DFT results

AlB2-type B₂Hf in P6/mmm, no. 191, -1.5% uniaxial strain parallel to [0001]
functional: PBE
electronic DOS in a window of about ±0.2 eV centered on the Fermi energy: 0.095 states/eV per atom
E_strain: 2.997 meV per atom
uniaxial normal stress (compression negative): -6.170 GPa

PdPtSi₂ in Pmn2₁, no. 31
functional: LDA (VWN)
electronic DOS in a window of about ±0.2 eV centered on the Fermi energy: 0.233 states/eV per atom

CrN₂Ta in P3m1, no. 156, constrained to the TaNbN₂ lattice
functional: PBE
electronic DOS in a window of about ±0.2 eV centered on the Fermi energy: 0.547 states/eV per atom
average Fermi velocity: 3.022 10⁵ m/s
near-E_F spin polarization: 5.09 %
max. atomic spin moment m_s: 2.159 Bohr magnetons

IrNiRu₂ in Pmm2, no. 25, +1.5% uniaxial strain parallel to [100]
functional: PBEsol
electronic DOS in a window of about ±0.2 eV centered on the Fermi energy: 1.158 states/eV per atom
average Fermi velocity: 3.154 10⁵ m/s
E_strain: 3.459 meV per atom
uniaxial normal stress (compression negative): 5.742 GPa

bcc Co
functional: r²SCAN
electronic DOS in a window of about ±0.2 eV centered on the Fermi energy: 0.953 states/eV per atom
average Fermi velocity: 4.926 10⁵ m/s
near-E_F spin polarization: -71.81 %
max. atomic spin moment m_s: 1.967 Bohr magnetons
experiment: Co (Im-3m): ordered moment = 1.7 μB (film, for Co)

C₂NbSi in R3m, no. 160, uniaxial [11̄00] strain of +1.5%, laterally clamped
functional: PBE
electronic DOS in a window of about ±0.2 eV centered on the Fermi energy: 0.445 states/eV per atom
average Fermi velocity: 3.502 10⁵ m/s

AgAlOSe in R3m, no. 160
functional: PBE+D3(BJ)
electronic DOS in a window of about ±0.2 eV centered on the Fermi energy: 0.296 states/eV per atom
average Fermi velocity: 8.026 10⁵ m/s

HfWS4 in P-4m2
functional: rev-vdW-DF2
electronic DOS in a window of about ±0.2 eV centered on the Fermi energy: 0.705 states/eV per atom

ThIr2 in Fd-3m
functional: PBEsol
electronic DOS in a window of about ±0.2 eV centered on the Fermi energy: 0.947 states/eV per atom
G_H: 86.52 GPa
E_VRH: 230.1 GPa
C11: 307.1 GPa
C12: 183.8 GPa
C44: 108.6 GPa

CGe₂Si₃ in P3m1, no. 156, (0001)-plane biaxial strain: +3%
functional: PBEsol
electronic DOS in a window of about ±0.2 eV centered on the Fermi energy: 0.106 states/eV per atom

Se₃Sn₂Te₃Zn₂ in Cm, no. 8
functional: PBE+D3(BJ)
remark: doubtful
electronic DOS in a window of about ±0.2 eV centered on the Fermi energy: 0.353 states/eV per atom

NbTa₃ in Fm3̄m, no. 225
functional: PBE
electronic DOS in a window of about ±0.2 eV centered on the Fermi energy: 1.413 states/eV per atom
average Fermi velocity: 5.455 10⁵ m/s
G_H: 58.66 GPa
E_VRH: 160.1 GPa
C11: 267.7 GPa
C12: 161.2 GPa